Computed values

Q: What does PET-OMat-S (machine-learned potential) give for Ca3Cu2O4Cl2 in I4/mmm, #139?
A: The V/N is 14.9 Å3/atom.

Q: What does r²SCAN give for GdInSe2 in R-3m?
A: The total magnetic moment per atom is 1.75 μ_B/atom.

Task: estimate the LDA result for YGe2 in Cmcm, #63.
Answer: electronic DOS in a window of about ±0.2 eV centered on the Fermi energy 0.452 states/eV per atom

Q: What does PBEsol give for Zr6TiV3Ag2 in Cmcm (remark: not the ground state; doubtful: the run may have ended in a false, metastable or unconverged electronic or spin state)?
A: The electronic DOS in a window of about ±0.4 eV centered on the Fermi energy is 1.337 states/eV per atom, the maximum atom-resolved spin moment is 0.696 μ_B, the energy difference ΔE with respect to the I4mm ordered configuration is 4.826 meV atom⁻¹ and the near-EF spin polarization is -0.78 %.

Task: estimate the mTASK result for GeTl2S4 in C2/m.
Answer: calculated band gap 0.00 eV

Q: What does PBEsol give for Mg3Cd2HgTe6 in Cm, #8 (ε_[100] = -1.5%, uniaxial)?
A: The calculated direct band gap is 0.963 eV.

Task: estimate the PET-OMat-S (machine-learned potential) result for Ti2Mn3Al in Cmmm, #65.
Answer: Voigt–Reuss–Hill shear modulus 75.05 GPa, VRH-averaged elastic modulus E 189.5 GPa, Voigt-Reuss-Hill Poisson ratio ν_VRH 0.262, longitudinal wave velocity of the polycrystalline aggregate 6.238 km s⁻¹, transverse acoustic velocity vT in polycrystalline form 3.540 km s⁻¹ and elastic-constant Debye temperature TD 494.8 K

Task: estimate the EAM (force field) result for Ti3MoCo4 in R-3m, #166.
Answer: lowest optical-branch frequency at the BZ center (negative for an imaginary mode) 109.0 cm^-1

Q: What does PBEsol give for MnAg2 in C2/m, #12 (+1.5% (010) biaxial strain)?
A: The electronic DOS in a window of about ±0.2 eV centered on the Fermi energy is 0.583 states/eV per atom, the maximum atom-resolved spin moment is 3.780 μ_B, the energy difference ΔE with respect to the unstrained lattice is 1.572 meV atom⁻¹ and the average in-plane stress (σxx + σyy)/2 (tensile > 0) is 0.923 GPa.

Task: estimate the r²SCAN result for Sc4TiAsTe2 in P2/m, #10 (remark: not the ground state).
Answer: total magnetic moment per atom 0.40 μ_B/atom

Q: What does PET-OMat-S (machine-learned potential) give for Na4GaI5 in C2/m, #12?
A: The Voigt–Reuss–Hill shear modulus is 8.24 GPa, the VRH-averaged elastic modulus E is 21.04 GPa, the Voigt-Reuss-Hill Poisson ratio ν_VRH is 0.277, the longitudinal wave velocity of the polycrystalline aggregate is 2.675 km s⁻¹, the transverse acoustic velocity vT in polycrystalline form is 1.486 km s⁻¹ and the elastic-constant Debye temperature TD is 150.0 K.

Q: What does MACE-MPA-0 (machine-learned potential) give for RbLiO6 in C2/m, #12 (remark: doubtful: it relaxed to a cell whose proportions differ from the given one's by over 8%)?
A: The lowest optical-branch frequency at the BZ center (negative for an imaginary mode) is -64.49 cm^-1.

Task: estimate the MACE-MPA-0 (machine-learned potential) result for TaSeS in R3m (R3m order with 25% unlike pairs) (remark: doubtful: it includes the strain energy of another functional's geometry).
Answer: formation energy per atom -0.94 eV/atom

Q: What does HISS give for YRu2Cd3 in P6/mmm, #191?
A: The V/N is 19.8 Å3/atom.

Task: estimate the rVV10 result for C4H9NO4Se in Pc, #7.
Answer: V/N 9.8 Å3/atom

Q: What does PBEsol give for Ti4IrCo in P4/mmm, #123 (+1.2% shear, axes [100] and [001])?
A: The electronic DOS in a window of about ±0.2 eV centered on the Fermi energy is 0.626 states/eV per atom, the near-EF spin polarization is 2.10 %, the energy difference ΔE with respect to the unstrained lattice is 0.580 meV atom⁻¹ and the shear component of the stress tensor is 1.087 GPa.

Q: What does HSE06 give for La2Pd2Sn in P4/mbm, #127?
A: The electronic DOS in a window of about ±0.2 eV centered on the Fermi energy is 0.442 states/eV per atom.

Task: estimate the HISS result for LiHf2Cl6 in P-31m, #162 (external pressure of 2 GPa).
Answer: calculated band gap 0.00 eV

Q: What does PBEsol give for CrPt6Cu in I4/mmm, #139?
A: The V/N is 14.2 Å3/atom.

Task: estimate the SevenNet-0+D3(BJ) (machine-learned potential) result for caesium uranyl chloride in C2/m, #12 (+2.25% (001) biaxial strain).
Answer: V/N 30.2 Å3/atom
In the lab, unstrained Cs2UO2Cl4 (C2/m) shows a volume of 29.24 Å³/atom (diffraction).

Q: What does evGW@r2SCAN give for BaCaTi2O6 in Pmm2, #25?
A: The calculated band gap is 5.02 eV.

Q: What does revTPSS give for MoCr2Ge in Ama2, #40 (external pressure of 9 GPa)?
A: The electronic DOS in a window of about ±0.2 eV centered on the Fermi energy is 0.674 states/eV per atom.

Q: What does r²SCAN give for Re3MoS4Te4 in R3m?
A: The V/N is 21.9 Å3/atom.

Task: estimate the PBEsol result for UPdSb2 in P4/nmm, #129.
Answer: formation energy per atom -0.40 eV/atom

Task: estimate the TPSS result for anatase-type zirconium(IV) oxide (remark: doubtful: it includes the strain energy of another functional's geometry).
Answer: formation energy per atom -3.48 eV/atom
Measurements on ZrO2 (monoclinic, P21/c) find a formation enthalpy of -261.5 kcal/mol (298 K).

Q: What does PBEsol+SOC give for Sc3UCo6Ge2 in P3m1, #156 (ε_biax = +3% in the (0001) plane, all other strains zero)?
A: The electronic DOS in a window of about ±0.4 eV centered on the Fermi energy is 1.127 states/eV per atom, the energy difference ΔE with respect to the unstrained lattice is 26.91 meV atom⁻¹ and the average in-plane stress (σxx + σyy)/2 (tensile > 0) is 9.652 GPa.

Q: What does TM give for SrAuAs in P-6m2, #187 (+1.2% (0001) biaxial strain)?
A: The V/N is 24.8 Å3/atom.

Q: What does AM05+U give for NpI3 in P63/m?
A: The calculated band gap is 2.11 eV.

Task: estimate the HSE06 result for Ca8BiAsTe4Br2 in C222, #21.
Answer: calculated direct band gap 1.448 eV and reciprocal of the direction-averaged inverse hole effective mass 0.377 m_0

Task: estimate the optB88-vdW result for C18H14N2O2Te2 in P21/c, #14 (remark: doubtful).
Answer: reciprocal of the direction-averaged inverse hole effective mass 3.207 m_0

Q: What does SevenNet-0 (machine-learned potential) give for CsScTe2 in P63/mmc, #194?
A: The bulk elastic modulus is 22 GPa.

Task: estimate the HSE06 result for Ca2CdAsSb in Cmc21.
Answer: calculated band gap 1.34 eV